Q: What does r2SCAN give for LaMgIn (P-62m)?
A: The mean atomic volume is 28.7 Å^3/atom.

Experimentally, NbB (Cmcm) has a volume of 11.39 Å³/atom (diffraction).
Q: What does r2SCAN+rVV10 give for CrB-type NbB (Cmcm)?
A: The mean atomic volume is 11.4 Å^3/atom.

Task: estimate the r2SCAN result for SrCaPd2H4 (P4mm).
Answer: mean atomic volume 13.2 Å^3/atom

Q: What does r2SCAN give for CsInMo2O8 (R-3)?
A: The mean atomic volume is 18.4 Å^3/atom.

Q: What does r2SCAN give for KAlTiO4 (I-4)?
A: The mean atomic volume is 17.3 Å^3/atom.

Task: estimate the r2SCAN result for CaPd2Zn (I4/mmm).
Answer: mean atomic volume 17.1 Å^3/atom

Measurements on Mg0.5Hg0.5 (Pm-3m) find a volume of 20.35 Å³/atom (diffraction).
Q: What does r2SCAN give for ordered Mg0.5Hg0.5 (Pm-3m)?
A: The mean atomic volume is 20.5 Å^3/atom.

Q: What does r2SCAN give for Li2SnSb (Fm-3m)?
A: The mean atomic volume is 20.8 Å^3/atom.

Task: estimate the r2SCAN+rVV10 result for CsZr2Te6 (Immm).
Answer: mean atomic volume 33.3 Å^3/atom

Task: estimate the r2SCAN+rVV10 result for RbCa4P3 (R-3m).
Answer: mean atomic volume 31.0 Å^3/atom

In the lab, TeSeO4 (P1) shows a volume of 15.14 Å³/atom (diffraction).
Task: estimate the r2SCAN result for TeSeO4 (P-4).
Answer: mean atomic volume 15.8 Å^3/atom

Task: estimate the HSE06 result for scheelite SrWO4 (I41/a).
Answer: mean atomic volume 14.8 Å^3/atom

Task: estimate the r2SCAN result for half-Heusler ScPdBi (F-43m).
Answer: mean atomic volume 22.6 Å^3/atom

In experiments on Ag2SeO3 (P21/c), the volume is 14.53 Å³/atom (diffraction).
Q: What does rev-vdW-DF2 give for Ag2SeO3 (P31m)?
A: The mean atomic volume is 17.4 Å^3/atom.

Q: What does r2SCAN+rVV10 give for In4Te5 (P-3m1)?
A: The mean atomic volume is 30.7 Å^3/atom.

Task: estimate the r2SCAN result for Zr3CON (Imm2).
Answer: mean atomic volume 12.4 Å^3/atom

Q: What does PBEsol give for LaAlSi (I4_1md)?
A: The mean atomic volume is 22.2 Å^3/atom.

Task: estimate the r2SCAN result for RbScTe2 (R-3m).
Answer: mean atomic volume 34.3 Å^3/atom

Q: What does r2SCAN give for Ca2Au2PbBi (P3m1)?
A: The mean atomic volume is 26.0 Å^3/atom.

Q: What does r2SCAN give for LiCaSnN (I4mm)?
A: The mean atomic volume is 17.4 Å^3/atom.

Q: What does r2SCAN+U give for MnCl3 (Cc)?
A: The mean atomic volume is 24.1 Å^3/atom.

Experiment gives BaB2S4 (Cc) a volume of 20.99 Å³/atom (diffraction).
Task: estimate the r2SCAN+rVV10 result for BaB2S4 (I422).
Answer: mean atomic volume 21.1 Å^3/atom

Task: estimate the r2SCAN result for LaAu3In3Sn (Pmm2).
Answer: mean atomic volume 24.0 Å^3/atom

Q: What does r2SCAN+rVV10 give for CsBiHgSe3 (Cmcm)?
A: The mean atomic volume is 31.8 Å^3/atom.